monoclinic VCrSe$_{2}$ [C2/m], +2% biaxial strain in the (001) plane / GGA-PBEsol / N(E) within ~0.4 eV of E$_{F}$: 0.658 states/eV per atom / largest on-site spin moment: 3.185 Bohr magnetons
orthorhombic ordered In$_{0.5}$Ga$_{0.5}$P$_{0.5}$Sb$_{0.5}$ [Pmm2] / DFT-LDA / volume per atom: 26.1 Å³ per atom
trigonal MgSiNSb [P3m1], +2% uniaxial strain along [0001], other dimensions held / TASK / calculated E$_{g}$: 1.15 eV
wurtzite CdS / rVV10 / volume per atom: 26.3 Å³ per atom; vs experimental value: volume = 25.12 Å³/atom (diffraction)
orthorhombic ordered Hf$_{0.75}$Zr$_{0.25}$O$_{2}$ [Amm2], +2% uniaxial strain along [001] / GGA-PBEsol / volume per atom: 11.0 Å³ per atom
trigonal Cs$_{2}$ZrWCl$_{6}$ [P-3m1] / GGA-PBE / E$_{form}$: -1.34 eV/atom
CdI2-type MgBr$_{2}$ / PBEsol+D3 / bulk modulus B: 26 GPa
Sn2Si4C5Ge [P3m1] / r²SCAN / N(E) within ~0.4 eV of E$_{F}$: 0.111 states/eV per atom
hexagonal Ti$_{12}$Zn$_{2}$TlSn [P-6m2] / GGA-PBEsol / calculated E$_{g}$: 0.00 eV
monoclinic CdHg$_{5}$S$_{6}$ [Pm] / PET-OMat-S (machine-learned potential) / E$_{form}$: -0.21 eV/atom
chalcopyrite AgGaSe$_{2}$ / PBE0 / calculated minimum direct energy gap: 1.706 eV; vs experimental value: band gap = 1.83 eV
CuBr [Pa-3], at 4 GPa / GGA-PBEsol / minimum optical phonon frequency ω$_{min}$ at the Γ point (imaginary modes negative): 40.93 cm⁻¹
ScInN2 [P4/mmm] / r²SCAN / volume per atom: 12.1 Å³ per atom
orthorhombic ordered Sn$_{0.25}$Si$_{0.75}$ [Fmm2], +2% uniaxial strain along [001] / GGA-PBEsol / strain energy per atom: 2.453 meV per atom / uniaxial tensile stress (negative in compression): 1.645 GPa
orthorhombic Nb$_{2}$O$_{5}$ [Pbam], +1% uniaxial strain along [010], other dimensions held / r²SCAN / static ε$_{r}$: 19.6; vs experimental value: unstrained Nb2O5 (amorphous): static permittivity = 41.4 (ac value)
AgLi7O4 [R-3m] / GGA-PBEsol / effective mass of electrons: 0.86 mₑ